Simulation summary

crystal	symmetry	system	functional	remark	result	experiment
WNiB2 (tungsten nickel boride)	Pnma, orthorhombic	element: Ni	PBEsol, harmonic	-	PBEsol frequency of the lowest zone-center optical mode (imaginary given as negative) 110 cm⁻¹; ω_max(Γ) (PBEsol, no NAC) 816 cm⁻¹; PBEsol-calculated frequency of the lowest-lying cell-doubling phonon (negative for an unstable mode) 64 cm⁻¹; most negative phonon frequency (PBEsol, 0 if no imaginary modes) 0 cm⁻¹; upper edge of the PBEsol phonon spectrum 832 cm⁻¹; mean vibrational frequency calculated with the PBEsol functional 400 cm⁻¹	-
Ti2PH2	P-3m1, trigonal	-	DFT (r2SCAN)	-	cell volume per atom 11 A^3/atom	-
TaSr2SbO6	C2/m, monoclinic	-	DFT (r2SCAN)	-	ion-clamped dielectric constant 5.60; frequency of the lowest-lying optic mode at the zone centre -183 cm⁻¹; highest zone-centre vibrational frequency including the LO shift 753 cm⁻¹	-
Mg7H12F2	Cm, monoclinic	-	DFT (r2SCAN)	-	net spin moment 0.0 μ_B/atom	-
Sr3CaH4Br4	P4mm	-	HSE06 with spin-orbit coupling	-	valley splitting at the valence band maximum (HSE06) 0.000 meV	-
Th3CdC (thorium cadmium carbide)	Pm-3m, cubic	-	DFT (r2SCAN)	-	mass per unit volume 10.30 g/cm³; E_hull (compound itself excluded from the hull) 22 meV/atom; cohesive energy (E_coh) 5.55 eV atom⁻¹; DOS at the Fermi level 0.62 per eV per atom	-
NaCaScF6 (sodium calcium scandium fluoride)	P3, trigonal	-	hybrid DFT (HSE06)	-	cell volume per atom 11 A^3/atom	-
KBeAs (potassium beryllium arsenide)	P4/nmm, tetragonal	-	hybrid DFT (HSE06)	-	net spin moment 0.0 μ_B/atom	-
Zr2CSe MAX phase	-	-	PBEsol, quasi-harmonic to first order	-	average linear thermal expansion coefficient at 300 K (PBEsol) 6.8 ppm/°C; average linear thermal expansion coefficient from 300 to 1000 K calculated with PBEsol 7.7 ppm/°C; average Grüneisen parameter at 300 K (PBEsol) 1.51	linear thermal expansion coefficient = 9.36 10⁻⁶/K (polycrystal, in the basal plane, 295 to 873 K, high-temperature X-ray diffraction)
PO2	Pnma, orthorhombic	-	hybrid DFT (HSE06)	-	net spin moment 0.0 μ_B/atom	-
CsCuO (cesium copper oxide)	Cmcm, orthorhombic	-	hybrid DFT (HSE06)	-	calculated smallest direct band-gap energy Eg,dir 2.25 eV	-
Cu3TaPdTe4 (copper tantalum palladium telluride)	P-43m, cubic	temperature: 300, bands: hse06, carriers: holes, doping: 19	strained cells' stresses (r²SCAN)	-	longitudinal elastic stiffness given to AMSET 100 GPa	-
BeNH	P4/nmm, tetragonal	-	rev-vdW-DF2	-	cell volume per atom 7 A^3/atom	-
InSbF6	R-3, rhombohedral	-	DFT (r2SCAN)	without LO-TO splitting	highest optical phonon frequency at Γ 539 cm⁻¹	-
In9Ta4F24 (indium tantalum fluoride)	P-1, triclinic	wavelength: 633, thickness: 10	r²SCAN+rVV10, from the optical spectrum	-	Drude plasma energy ħω_p 2.18 eV	-
intermetallic NaMg2Pd2Pt	P4/mmm, tetragonal	wavelength: 633, thickness: 10	DFT (r2SCAN)	-	lowest plasma energy Ep over electric-field directions 4.59 eV; principal plasma energy ratio ħω_p,mid/ħω_p,max 1; reflectivity R(λ = 633 nm) 63 %; quasi-static Q_LSPR (−ε1/ε2) at 633 nm 0.62; perceptual lightness L* 83; CIELAB a* 0.00	-
Cs2AuCdSb (cesium gold cadmium antimonide)	P6_3/mmc, hexagonal	-	DFT (r2SCAN)	-	net spin moment 0.0 μ_B/atom	-
Ba2NiPdO6 (barium nickel palladium oxide)	P-3m1, trigonal	-	r²SCAN+U	-	net spin moment 0.0 μ_B/atom	-
gamma-AgI	-	-	DFT (r2SCAN)	without LO-TO splitting	highest optical phonon frequency at Γ 96 cm⁻¹	AgI (P63mc): highest zone-centre phonon = 112 cm⁻¹ (nanostructure, Raman scattering)
delafossite RhCuO2	-	temperature: 300	Boltzmann equation in r²SCAN	-	orientationally averaged κ_lat at 300 K from r2SCAN 80.0 W/(m K); κ_lat along the lowest-conductivity axis (T = 300 K, BTE, r²SCAN) 79.87 W/(m K); highest-to-lowest directional ratio of lattice thermal conductivity κl at 300 K obtained by solving the BTE with r2SCAN force constants 1.01; mean ratio of phonon line width to phonon frequency at 300 K (DFT-BTE, r2SCAN) 0.5 %; fraction of the phonon thermal conductivity carried by interband tunneling at 300 K (r2SCAN BTE) 0.0 %	-
intermetallic Ba2CaHg	P4/mmm, tetragonal	-	DFT (r2SCAN)	-	lowest plasma energy Ep over electric-field directions 3.06 eV; solar absorptance αs (flat surface) 38 %; quasi-static Q_LSPR (−ε1/ε2) at 555 nm 1.09; reflectivity R(λ = 555 nm) 66 %; luminous transmittance in daylight (10 nm film) 49 %; variation of reflectance R with polarisation at 555 nm 5 points	-
PbCd5Ti7O20 (lead cadmium titanium oxide)	P1, triclinic	-	DFT-LDA	-	net spin moment 0.0 μ_B/atom	-
Cs6Ge3Br2Cl10	Cm	-	hybrid DFT (HSE06)	-	calculated smallest direct band-gap energy Eg,dir 2.34 eV	-
B19 PtTi	Pmma, orthorhombic	-	DFT (r2SCAN)	-	mass per unit volume 13.04 g/cm³; E_hull (compound itself excluded from the hull) 6 meV/atom; DOS at the Fermi level 0.75 per eV per atom	-
intermetallic CaIn2Sn2	Cmmm, orthorhombic	-	DFT (r2SCAN)	-	heat of formation -0.3 eV atom⁻¹	-
CuZnSb	F-43m	-	hybrid DFT (HSE06)	-	heat of formation 0.1 eV atom⁻¹	-
Cs2Cd(SeO3)2	R-3m	-	r²SCAN with independent particles and HSE06's gap	-	electronic contribution to the relative permittivity at the independent-particle level 3.23; V-number 40.4; polarization anisotropy of the absorption onset 0.19 eV; photovoltaic efficiency limit for an absorber thickness of 500 nm 0.0 %; α at λ = 589 nm 0.00 per μm	-
LiCaSb (lithium calcium antimonide)	Pnma, orthorhombic	-	r²SCAN, of the electrons alone, at long wavelengths	-	birefringence 0.042; refraction index 3.011	-
tetragonal InTe	I4/mcm	-	r²SCAN+rVV10, for the best-conducting or the mean polarisation	-	photon energy at which the imaginary part of the interband dielectric function reaches 1 (highest-conductivity polarization or polarization average) 1.10 eV	-
SmAgS2 (samarium silver sulfide)	R-3m, rhombohedral	-	DD-RSH-CAM	4f levels left out	calculated band gap 3.1 eV	-
SnS (tin sulfide)	I4_1/amd, tetragonal	-	hybrid DFT (HSE06)	-	calculated band gap 0.7 eV	SnS (phase not stated): band gap = 1.1 eV (indirect, bulk)
Li2MgSiO4	I-4	temperature: 300, bands: hse06, doping: 20	r²SCAN's bands fitted to HSE06's (without spin-orbit coupling)	-	Eg (HSE06) of the input bands (negative values indicate overlap) 6.81 eV	-